Crystal & Symmetry & expt. & Functional & Elastic shear modulus [GPa] & Young's modulus [GPa] & Poisson's ratio & Crystal density [g/cc] & Bulk modulus (K) [GPa] & A^U \\
\hline
pyrochlore Ce$_2$Zr$_2$O$_7$ & - & density 6.18 g/cm³ (pyrochlore) & r2SCAN+U & 81.1 & 210 & 0.29 & 6.14 & 170 & 0.01 \\
SrCuMg30O32 & P4/mmm & - & r2SCAN & 120 & 288 & 0.20 & 3.77 & 162 & 0.24 \\
Au1 Hf4 In1 & P4/mmm & - & r2SCAN & 59.0 & 152 & 0.28 & 13.4 & 117 & 0.97 \\
B1 Mg1 N1 Ni1 & P4/nmm & - & r2SCAN & 90.1 & 230 & 0.27 & 4.51 & 168 & 0.32 \\
La6 P1 S5 & C2/m & - & r2SCAN+rVV10 & 45.2 & 115 & 0.27 & 5.53 & 85.4 & 1.9 \\
F3 Sc1 & Pm$\bar{3}$m & density 2.53 g/cm³ (293 K), bulk modulus 60 GPa (powder, high-pressure diffraction in silicone oil) & r2SCAN & 43.9 & 115 & 0.31 & 2.59 & 98.7 & 5.4 \\
chalcopyrite AgGaS$_2$ & - & shear modulus 19 GPa, Young's modulus 52 GPa, Poisson's ratio 0.37, density 4.702 g/cm³ (298 K), bulk modulus 67 GPa (chalcopyrite) & r2SCAN & 20.3 & 55.3 & 0.37 & 4.66 & 68.2 & 0.73 \\
SrCuSb & P-6m2 & SrCuSb (P63/mmc): shear modulus 35 GPa (polycrystal, 99% dense, 295 K, sing-around ultrasonics), Young's modulus 85 GPa (polycrystal, 99% dense, 295 K, sing-around ultrasonics) & r2SCAN+rVV10 & 35.7 & 88.2 & 0.24 & 5.82 & 54.3 & 0.33 \\